Benchmark for rock-salt ZrN (Fm-3m)

Bulk modulus
- calculated, DFT (LDA): 284.4 GPa
- calculated, SevenNet-0 (machine-learned potential): 262.7 GPa
- calculated, vdW-DF3-opt2: 260.8 GPa
- calculated, DFT (PBE): 250.3 GPa
- calculated, TPSS: 258.3 GPa
- calculated, DFT (r2SCAN): 264 GPa
- calculated, PBE0: 276 GPa
- calculated, DFT (PBEsol): 270.2 GPa
- calculated, CHGNet 0.3.0 (machine-learned potential): 220 GPa
- calculated, the RPA on the bulk modulus (on r²SCAN's orbitals): 264 GPa
- calculated, HSE06+D3: 294 GPa
- calculated, hybrid DFT (HSE06): 274.8 GPa
- calculated, BEEF-vdW: 244.1 GPa
- calculated, MS2: 266 GPa
- expt.: 216 GPa (single crystal, from measured single-crystal elastic constants)
- expt.: 248 GPa

Resistivity at 300 K
- calculated, phonons alone in r²SCAN, at 300 K: 14.45 μΩ cm
- calculated, DFT (PBEsol): 11.24 μΩ cm
- calculated, DFT (r2SCAN): 14.54 μΩ cm
- expt.: 14 μΩ cm (298 K)
- expt.: 13.6 μΩ cm (cubic (A1))
- expt.: 21 μΩ cm (fcc)
- expt.: 21.1 μΩ cm (298 K)

Debye temperature
- calculated, DFT (PBE): 656.6 K
- calculated, optB88-vdW: 651.1 K
- calculated, DFT (LDA): 688.9 K
- calculated, DFT (r2SCAN): 672.5 K
- calculated, BEEF-vdW: 652.2 K
- calculated, SevenNet-l3i5 (machine-learned potential): 593.1 K
- calculated, DFT (PBEsol): 676.2 K
- calculated, rev-vdW-DF2: 668.5 K
- calculated, PW91: 659.4 K
- calculated, r²SCAN+rVV10: 674.4 K
- calculated, rVV10: 646.6 K
- calculated, hybrid DFT (HSE06): 684.1 K
- calculated, RPBE+SOC: 642.1 K
- calculated, AM05: 680.4 K
- expt.: 515 K (calorimetric, heat capacity)